Cu2FeAlO4 (P-3m1) was studied in HSE06, where its largest on-site spin moment equals 1.040 Bohr magnetons.
Hf<sub>4</sub>Fe<sub>4</sub>Cu<sub>2</sub>Rh<sub>2</sub>AlIn<sub>3</sub> (No. 42) ((001)-plane biaxial strain: +1%) was studied in HSE06 (remark: doubtful), where its largest on-site spin moment equals 2.764 Bohr magnetons.
Within GGA-PBEsol, RuIr2Co2 (P-3m1) (spins 120° spiral) is found to have a largest on-site spin moment of 1.038 Bohr magnetons and a density of states within about 0.4 eV of the Fermi energy of 1.501 states/eV per atom.
Within GGA-PBEsol, NbCo<sub>3</sub> (No. 225) (cell parameters taken from NbCu<sub>3</sub>) is found to have a largest on-site spin moment of 1.600 Bohr magnetons.
KMnF<sub>3</sub> (No. 140) ([001] axis strained uniaxially by -3%) was studied in GGA-PBEsol (remark: not the ground state), where its largest on-site spin moment equals 4.559 Bohr magnetons, its E<sub>MAE</sub> (easy axis > 0) equals 0.002 meV atom⁻¹, its MAE per unit volume (positive for easy-axis anisotropy) equals 0.026 MJ/m³, its element-resolved orbital moment for the most magnetic element equals 0.000 Bohr magnetons, its E(ε) − E(0) equals 4.390 meV atom⁻¹ and its applied uniaxial stress (σ > 0 for tension) equals -3.185 GPa. Experimentally, unstrained KMnF3 (Pnma) has an ordered moment of 4.8 μB (for Mn, 10 K, neutron powder diffraction).
FeSbO<sub>4</sub> (No. 109) was studied in r2SCAN+rVV10, where its largest on-site spin moment equals 4.020 Bohr magnetons.
Within CAM-B3LYP, Gd<sub>2</sub>S<sub>2</sub>Te (No. 164) is found to have a largest on-site spin moment of 6.869 Bohr magnetons.
C<sub>10</sub>H<sub>24</sub>Cu<sub>2</sub>N<sub>4</sub>O<sub>8</sub> (No. 2) (0.5 GPa) was studied in r2SCAN+D4 (remark: not the ground state), where its largest on-site spin moment equals 0.639 Bohr magnetons.
Ca<sub>2</sub>MnS<sub>3</sub> (No. 164) (cell parameters taken from Ca<sub>2</sub>MgS<sub>3</sub>) was studied in DD-PBE0, where its largest on-site spin moment equals 4.472 Bohr magnetons.
Within r²SCAN, CsK<sub>2</sub>MnO<sub>4</sub> (No. 121) is found to have a largest on-site spin moment of 1.702 Bohr magnetons.
K<sub>2</sub>Cr<sub>2</sub>B<sub>2</sub>O<sub>7</sub> (No. 1) was studied in r²SCAN, where its largest on-site spin moment equals 2.950 Bohr magnetons.
Within HSE06, double perovskite Pb2FeMoO6 (same cell size and shape as Ba2FeMoO6) (remark: doubtful) is found to have a largest on-site spin moment of 4.077 Bohr magnetons.
Within SOGGA, ErLa<sub>2</sub>O<sub>4</sub>Cl (No. 123) (remark: not the ground state) is found to have a largest on-site spin moment of 2.837 Bohr magnetons.
Within PBEsol+SOC, MgMnO<sub>3</sub> (No. 63) (remark: not the ground state) is found to have a largest on-site spin moment of 2.514 Bohr magnetons and a maximum absolute site-resolved orbital moment m<sub>orb</sub> of 0.034 Bohr magnetons. Experimentally, MgMnO3 (R-3) has an ordered moment of 2.527 μB (for Mn, 3 K, powder neutron diffraction).